[DFT (PBE)] cubic perovskite BaTiO₃: theoretical density = 5.930 g/cm³, mean nearest-neighbor separation = 2.180 Å, a = 4.027 Å, mean bond length between the Ba site and its 12 nearest neighbours = 2.848 Å [lab value: density 6 g/cm³ (cubic perovskite), a = 4.009 Å (cubic perovskite, above 125 C)]
[rev-vdW-DF2] NiTiCl₆ (R3), (0001) in-plane biaxial strain of -1.5%: a = 5.890 Å, c-axis lattice parameter = 17.20 Å, theoretical density = 3.077 g/cm³, mean nearest-neighbor separation = 2.349 Å, shortest bond length from Ti to its first coordination sphere = 2.346 Å, longest Ti–neighbour distance in the first coordination sphere = 2.347 Å
[LAK] K₂AuMnF₆ (Fm3̄m), in the unit cell of K₂AgMnF₆: calculated VBM–CBM gap = 0.00 eV
[DFT (PBE)] BaPbTi2O6 (P4/mmm), -1.5% biaxial strain in the (001) plane: calculated minimum vertical band gap = 2.008 eV
[rev-vdW-DF2] Pb₇GeO₈ (Cm), +2% equibiaxial strain in (001), other strain components zero: strain energy Es = 3.943 meV atom⁻¹, mean in-plane stress (negative in compression) = 1.928 GPa
[DFT (PBE)] In₄AlSb₅ (Imm2), under +1.12% shear between [100] and [001] (remark: doubtful: the gap is so narrow that the bands may be crossed or inverted): calculated minimum vertical band gap = 0.048 eV
[DFT (PBEsol)] TiCl₃, ultrathin sheet: largest on-site spin moment = 0.820 μ_B
[DFT (PBEsol)] Ag₂MnGeTe₄ (I4̄2m) (remark: not the ground state): a = 7.791 Å, c-axis lattice parameter = 6.470 Å, theoretical density = 7.220 g/cm³, mean nearest-neighbor separation = 2.804 Å
[HSE06 hybrid DFT] Mg₂Ge₂N₃Cl₃ (R3), (101̄0) in-plane biaxial strain of +3.6%: calculated VBM–CBM gap = 2.89 eV
[DFT (PBE)] FeCoB₂ (Pmc2₁), +2.4% [001] uniaxial strain: magnetic moment = 0.29 μB per atom
[SevenNet-0 (machine-learned potential)] Hf₂NbTiSi₄ (Pm): lowest optical phonon frequency at Γ (imaginary shown as negative) = 79.81 cm-1
[DFT (PBE)] MnCoOS (Cm), +2% uniaxial strain along [010]: mean strain normal to the load axis = -0.491 %
[PET-OMAD-S+D3(BJ) (machine-learned potential)] BiNbC₂ (P6₃mc), under an applied pressure of 0.5 GPa: cell volume per atom = 17.2 Å3/atom
[DFT (PBE)] GeBiSbTe₄ (P2): cell volume per atom = 33.9 Å3/atom
[DFT (PBEsol)] MoFe₂B₄ (Immm), -1% [010] uniaxial strain: magnetic moment = 0.20 μB per atom
[DFT (PBEsol)] Zn₂SSe (P4̄m2): static dielectric constant κ = 9.7
[GW (G0W0 from LDA)] macedonite (PbTiO₃): calculated minimum vertical band gap = 3.943 eV
[GFN1-xTB (tight binding)] Pb4SnSe5 (I4/mmm) (remark: without LO-TO splitting): highest phonon wavenumber at q = 0 (without LO–TO splitting) = 185 cm-1 [lab value: Pb0.8Sn0.2Se (alloy, Fm-3m): highest zone-centre phonon 49 cm⁻¹ (film, 300 K, infrared reflectance)]
[RPBE] K₃SbTe₄ (R3c): calculated minimum vertical band gap = 0.455 eV
[DFT (PBEsol)] LaAlO3 (Imma): E_form = -3.41 eV/atom [lab value: La2Al2O6 (R-3c): formation enthalpy -3588 kJ/mol (298 K)]
[DFT (PBEsol)] K₂PO₃F (Pnma): electron band mass = 0.52 m_e
[DFT (PBEsol)] In₂GeSiO₇ (Cm), (001) in-plane biaxial strain of +3.6%: electron band mass = 0.28 m_e
[r2SCAN meta-GGA] ZnGaAlSe4 (I-4), at 0.5 GPa: a = 5.545 Å, c-axis lattice parameter = 10.90 Å, theoretical density = 4.735 g/cm³, mean nearest-neighbor separation = 2.410 Å, shortest bond length from Al to its first coordination sphere = 2.399 Å, longest Al–neighbour distance in the first coordination sphere = 2.399 Å
[r2SCAN meta-GGA] BaCo₂Si₂O₈ (P1): largest on-site spin moment = 3.020 μ_B
[DFT (PBEsol)] LuVS4 (I41/amd), -2% uniaxial strain along [110]: cell volume per atom = 22.3 Å3/atom
[GW (G0W0 from LDA)] SnSiO₄ (Cmmm): calculated minimum vertical band gap = 3.841 eV
[DFT-LDA] FeNiS₄ (P2/m), +1% [100] uniaxial strain: a = 4.490 Å, b lattice parameter = 3.374 Å, c-axis lattice parameter = 5.355 Å, theoretical density = 4.972 g/cm³, mean nearest-neighbor separation = 2.186 Å, shortest bond length from S to its first coordination sphere = 2.114 Å
[DFT (PBE)] Ge₄Sn (C2/m) (remark: doubtful): near-Fermi-level density of states (DOS, window half-width ≈ 0.2 eV) = 0.025 states/eV per atom
[r2SCAN+rVV10] Hf₃Ti₅Si₈ (Pmm2), under an applied pressure of 20 GPa: near-Fermi-level density of states (DOS, window half-width ≈ 0.4 eV) = 0.431 states/eV per atom
[PBE+D3(BJ)] LiAlI₄ (P4̄m2): cell volume per atom = 33.2 Å3/atom
[r2SCAN meta-GGA] CaCr4S8 (R-3m), spins ferromagnetic (remark: doubtful: it includes the strain energy of another functional's geometry): E_form = -1.11 eV/atom
[PET-OMat-S (machine-learned potential)] MoRu₂Al (Fm3̄m): cell volume per atom = 14.2 Å3/atom